| Compound | Symmetry | System | lab value | Theory | Result |
|---|---|---|---|---|---|
| β-InGaO3 | - | - | - | DFT (PBEsol) | a-axis lattice constant 13.00 angstrom; b-axis length 3.233 angstrom; cell length c 6.020 angstrom; ρ 6.237 g/cc; average nearest-neighbor distance ⟨d_NN⟩ 1.903 angstrom; conventional unit cell angle β 101.8 ° |
| Zr6AlSiC4 | P-6m2 | same cell size and shape as Ti6AlSiC4 | - | DFT (PBEsol) | average nearest-neighbor distance ⟨d_NN⟩ 2.227 angstrom; average first-shell bond length around the Zr site 2.168 angstrom |
| bcc Si | Im-3m | - | Si (Fd-3m): volume 20.02 Å³/atom (diffraction) | optB88-vdW | V/N 15.8 Å³/atom |
| W2MoReSe8 | P3m1 | +2% uniaxial deformation along [1-100] | - | PBE+D3(BJ) | average transverse strain -0.362 % |
| zirconia | P4_2/nmc | - | - | DFT (PBE) | E − E_fluorite -34.11 meV/atom |
| rock salt hafnium nitride | Fm-3m | - | - | SCAN | electronic density of states near the Fermi level (within about 0.2 eV) 0.291 states/eV per atom; average v_F 11.31 10⁵ m/s |
| KLaZr2O6 | I-42m | ε_biax = -2.4% in the (001) plane | - | LAK | theoretical bandgap 4.52 eV |
| InB7N8 | Cm | - | - | PET-OMAD-S+D3(BJ) (machine-learned potential) | lowest ω_opt(Γ) (< 0 if imaginary) 53.55 1/cm |